compound, space group, case, measured, method, remark, result
cubic LaAlO3, Pm-3m, ε_biax = +1% in the (001) plane, "unstrained LaAlO3 (R-3c): band gap = 5.6 eV (single crystal, optical measurement)", GW (G₀W₀@PBE), -, calculated lowest direct bandgap 4.801 eV
KCN, R3m, at 20 GPa, -, HSE06 hybrid DFT, -, calculated lowest direct bandgap 6.912 eV; hole eff. mass (directional harmonic avg.) 2.515 m_0
ordered In0.625Ga0.375As, Pm, -, -, LAK, -, calculated lowest direct bandgap 0.500 eV
hexagonal-diamond Ge, P63/mmc, +3% shear strain between [0001] and [1-100], -, HSE06 hybrid DFT, -, calculated lowest direct bandgap 0.287 eV
InGaS3, Cmc21, "+1% uniaxial strain along [001], other dimensions held", unstrained InGaS3 (P61): band gap = 2.73 eV (imaging spectroscopic ellipsometry), DFT-LDA, -, calculated lowest direct bandgap 1.620 eV
AgAlSe2, Pna21, -, "AgAlSe2 (chalcopyrite, I-42d): band gap = 2.55 eV", DD-RSH-CAM, -, calculated lowest direct bandgap 2.998 eV
Ruddlesden–Popper Li2SrNb2O7, I4/mmm, -, -, SCAN, -, calculated lowest direct bandgap 2.287 eV
S, P21/c, -3.6% biaxial strain in the (100) plane, -, HSE03, -, calculated lowest direct bandgap 3.065 eV
Pb2ScBiO6, R-3, -, -, HSE12, -, calculated lowest direct bandgap 3.207 eV
lithium niobate-type ZnGeO3, -, -, -, MS-B86bl, -, calculated lowest direct bandgap 1.721 eV
Be4ZnS5, I-4m2, -, -, GGA-PBEsol, -, calculated lowest direct bandgap 2.841 eV
half-Heusler ZrPtPb, -, -, -, vdW-DF3-opt2, -, calculated lowest direct bandgap 1.400 eV
C6H4F8N2O6, P-1, "uniaxial [100] strain of -1.5%, laterally clamped", -, r²SCAN+D3(BJ), -, calculated lowest direct bandgap 4.859 eV
C12H14Cl2N2O8, P-1, -, -, HSE06+D3(BJ), -, calculated lowest direct bandgap 4.755 eV
Rb2LiAsF6, Fm-3m, -, -, GGA-PBEsol, -, calculated lowest direct bandgap 4.866 eV
ordered Hg0.4Zn0.6Te, R3m, -, -, GGA-PBEsol, doubtful: the gap is so narrow that the bands may be crossed or inverted, calculated lowest direct bandgap 0.109 eV
C5H4N2O3Te2, P-1, -, -, HSE06+D3(BJ), -, calculated lowest direct bandgap 2.759 eV
Mg2BeCd3Te6, P3m1, -0.5% biaxial strain in the (0001) plane, -, TASK, -, calculated lowest direct bandgap 2.411 eV
PtS2Cl6, P-1, -, -, GGA-PBEsol, -, calculated lowest direct bandgap 1.750 eV
ZnSiO3 ilmenite, -, ε_biax = +2% in the (10-10) plane, -, HSE06 hybrid DFT, -, calculated lowest direct bandgap 5.719 eV; hole eff. mass (directional harmonic avg.) 1.474 m_0; strain energy Es 6.627 meV/atom; mean in-plane normal stress in the tension-positive convention 5.083 GPa
MgC2, P42/mnm, ε_biax = +1.5% in the (100) plane, -, r²SCANh, -, calculated lowest direct bandgap 3.927 eV
C4H4N8, P21/c, -, -, DD-RSH-CAM, -, calculated lowest direct bandgap 5.241 eV
YbOCl, R-3m, uniaxial [11-20] strain of -2%, -, B3LYP, 4f levels left out, calculated lowest direct bandgap 6.965 eV
PbBF5, Pmn21, cell parameters taken from BaBF5, -, HSE06 hybrid DFT, -, calculated lowest direct bandgap 7.106 eV; median optical transition energy 11.20 eV